At the r²SCAN level, In3TiSn2O6 (C2/m) (C2/m order with 56% unlike pairs) shows a V/N of 15 A^3/atom.

At the rev-vdW-DF2 level, ordered Hf₀.₂₅Zr₀.₇₅S₀.₂₅Te₁.₇₅ (P3m1) shows a V/N of 29 A^3/atom.

According to LAK, Ba3Sc2O7 (I4/mmm) has a V/N of 16 A^3/atom.

In the lab, O3SrTi (Pm-3m) shows a volume of 11.91 Å³/atom (diffraction). At the r²SCAN level, cubic O₃SrTi (Pm-3m) shows a V/N of 12 A^3/atom.

According to PBEsol, Mo₂N₄VZr (P3m1) has a V/N of 10 A^3/atom.

At the HSE06 level, MoSi₄Ta₂Ti (Pmm2) (under uniaxial strain of -0.5% in the [010] direction) shows a V/N of 15 A^3/atom.

At the PET-MAD-S 1.6 (machine-learned potential) level, GaNiW₆ (Pm-3) (+3.6% (110) biaxial strain) shows a V/N of 16 A^3/atom.

At the PBEsol level, ordered Cd₀.₅Hg₀.₅S₀.₅Te₀.₅ (P3m1) (+1% (11-20) biaxial strain) shows a V/N of 30 A^3/atom.

At the r²SCAN level, Al₃PtTaTi (P-3m1) (P-3m1-ordered, unlike-pair fraction 62%) shows a V/N of 15 A^3/atom.

According to r²SCAN, VMoSi3C5 (P3m1) has a V/N of 11 A^3/atom.

At the SOGGA11 level, CrVMoN3 (P3m1) (remark: doubtful) shows a V/N of 9 A^3/atom.

At the r²SCAN level, CdHgZn2Te4 (Cm) (+1% biaxial strain in the (001) plane) shows a V/N of 32 A^3/atom.

According to PET-MAD-S 1.6 (machine-learned potential), NbW₂ (Fd-3m) has a V/N of 17 A^3/atom.

At the r²SCAN level, Ti4MoSi3 (Cmmm) shows a V/N of 15 A^3/atom.

At the r²SCAN level, InGa2Al3N6 (Amm2) shows a V/N of 11 A^3/atom.

At the r²SCAN level, ordered In₀.₂₅Ga₀.₇₅P₀.₇₅Sb₀.₂₅ (P3m1) shows a V/N of 24 A^3/atom.

According to MACE-MPA-0 (machine-learned potential), GdScSi (I4/mmm) (+1.5% (001) biaxial strain) has a V/N of 24 A^3/atom.

According to r²SCAN, Bi₃Cu₂PPb₂ (C2) has a V/N of 30 A^3/atom.

According to r2SCAN+D3(BJ), O₂S₃Sb₃ (I4/mmm) (-3% (001) biaxial strain) has a V/N of 18 A^3/atom.

As measured, unstrained Ru (P63/mmc) has a volume of 13.55 Å³/atom (diffraction). At the EAM (force field) level, hcp Ru (under uniaxial strain of -0.75% in the [11-20] direction) shows a V/N of 14 A^3/atom.

Measurements on B2BaGa2O7 (Cmcm) find a volume of 12.36 Å³/atom (diffraction). According to PBEsol, B₂BaGa₂O₇ (Cmcm) has a V/N of 12 A^3/atom.

At the GAM level, ordered Cs₂Tl₂Te₂Se₀.₅S₀.₅ (P-1) (-2.25% (001) biaxial strain) shows a V/N of 47 A^3/atom.

According to PBEsol, ordered Hg₀.₃₇₅Cd₀.₆₂₅S₀.₈₇₅Se₀.₁₂₅ (P3m1) has a V/N of 25 A^3/atom.

At the PET-OMat-S (machine-learned potential) level, KRhF6 (R-3) (-1% biaxial strain in the (10-10) plane) shows a V/N of 16 A^3/atom.

According to PBEsol, ordered Sc₀.₆In₀.₂Ga₀.₂N (Imm2) has a V/N of 11 A^3/atom.

At the HSE06 level, ordered YTi₀.₅Hf₁.₅Ir₃ (Immm) shows a V/N of 18 A^3/atom.

Experimentally, unstrained MgTe (P63mc) has a volume of 33.00 Å³/atom (diffraction). According to LDA, NiAs-type MgTe (P6₃/mmc) (+4.5% (0001) biaxial strain) has a V/N of 27 A^3/atom.

According to PET-MAD-S 1.6 (machine-learned potential), ordered WGe₀.₇₅Si₁.₂₅ (Cm) (+2.4% (010) biaxial strain) has a V/N of 15 A^3/atom.

At the PBEsol level, InRh₂Ta₂ (I4/mmm) shows a V/N of 17 A^3/atom.

At the PBE0-1/3 level, NaTbTe₂ (R-3m) shows a V/N of 32 A^3/atom.

In experiments on unstrained Zr2Si (I4/mcm), the volume is 19.29 Å³/atom (diffraction). At the PBEsol level, Zr2Si (I4/mcm) (-2.4% uniaxial strain along [110]) shows a V/N of 19 A^3/atom.

According to r²SCAN, CdSeSi (P3m1) (at p = 1 GPa) has a V/N of 21 A^3/atom.